Computed values

We ran r²SCAN+rVV10 on BHSe in P6$_3$mc (temperature: 300, grain: 20) and found that its lattice thermal conductivity along c at 300 K by the Boltzmann equation in r2SCAN is 1.82 W/(m K). We ran r²SCAN on Al$_2$Zn$_2$SrGe$_2$ in P$\bar{3}$m1 and found that its volume is 21.6 Å³ per atom. We ran r²SCAN with independent particles and HSE06's gap, at long wavelengths on Al$_6$Au$_5$HgMg$_{11}$LiO$_{24}$ in P$\bar{1}$ and found that its long-wave birefringence by independent particles is 0.259 and its long-wave refractive index by independent particles is 2.23. When Mo$_2$Se$_3$S in P$\bar{6}$m2 is calculated with r²SCAN+rVV10, the density is 6.39 g/cm³, the energy above competing phases is 9 meV/atom and the cohesive energy is 4.67 eV/atom. When cesium nickel trifluoride (CsNiF$_3$) in Pm$\bar{3}$m is calculated with HSE, the volume is 14.8 Å³ per atom. Measurements on CsNiF3 (P63/mmc) find a volume of 17.60 Å³/atom (diffraction). When MoSc$_3$O$_6$ in R$\bar{3}$ is calculated with r²SCAN+U, with HSE06's ε∞, the static dielectric constant is 13.4. When Fe$_2$O$_6$S in I4/mcm is calculated with r²SCAN+U, the magnetic moment is 0.00 μB per atom. We ran the bands' velocities (r²SCAN, with PBEsol's spin-orbit correction) on ZrHfSb in Pnma and found that its plasma energy in r2SCAN, with any correction for spin-orbit coupling is 2.80 eV. We ran a learned potential, harmonic, on a structure that the potential relaxed and DFT didn't on Ti$_4$Fe$_3$CaO$_{12}$ in Im$\bar{3}$ and found that its lowest optical phonon at Γ (negative if imaginary) by a learned potential is -43 cm⁻¹, its highest phonon at Γ without the LO shift by a learned potential is 758 cm⁻¹, its lowest phonon among the waves that double the cell (negative if imaginary) by a learned potential is -85 cm⁻¹, its most imaginary phonon (negative, or 0 if there is none) by a learned potential is -85 cm⁻¹ and its top of the phonon spectrum by a learned potential is 799 cm⁻¹. When YLi$_3$Sb$_2$ in P$\bar{3}$m1 is calculated with HSE, the calculated band gap is 0.15 eV. We ran r²SCAN on LiAg2SbSeS3 in Pmn21 and found that its formation energy is -0.43 eV per atom. When the (10-1) surface of Ti3CN in C2/m is calculated with r²SCAN, the surface energy is 2.02 J/m². When CsZnAuTe2 in Cmme (temperature: 300) is calculated with Boltzmann equation in PET-MAD, on a structure that the potential relaxed and DFT didn't, the mean lattice thermal conductivity at 300 K by the Boltzmann equation in a learned potential is 0.43 W/(m K), the lattice thermal conductivity in its best direction at 300 K by the Boltzmann equation in a learned potential is 0.56 W/(m K), the lattice thermal conductivity in its worst direction at 300 K by the Boltzmann equation in a learned potential is 0.25 W/(m K), the ratio of the best direction's lattice thermal conductivity to the worst's at 300 K by the Boltzmann equation in a learned potential is 2.24, the mean lattice thermal conductivity with one isotope of each element at 300 K by the Boltzmann equation in a learned potential is 0.43 W/(m K) and the mean width of the phonons, as a share of their frequency, at 300 K by the Boltzmann equation in a learned potential is 6.86 %. We ran GGA-PBEsol on In$_7$Si$_2$O$_8$ in Fm$\bar{3}$m and found that its volume is 16.2 Å³ per atom. When La$_2$LiGe$_6$ in Amm2 is calculated with r²SCAN, the density is 6.16 g/cm³, the energy above competing phases is 102 meV/atom, the cohesive energy is 4.14 eV/atom and the states at Fermi level is 0.25 per eV per atom. In experiments on La2LiGe6 (La2AlGe6 type, C2/m), the density is 6.07 g/cm³ (single crystal, X-ray density, single-crystal X-ray diffraction). We ran HSE06+D3 on SnZn$_2$SiP$_4$ in I$\bar{4}$ and found that its calculated band gap is 1.99 eV.